- Na2CsNbO4 (I-42m): r²SCAN+D3(BJ) ε(0) 6.3
- cubic SnHf3O8 (P-43m, no. 215): r2SCAN ε(0) 34.9; vs lab value: SnHf3O8 (alloy, Pbcn): static permittivity 13 (dielectric measurement)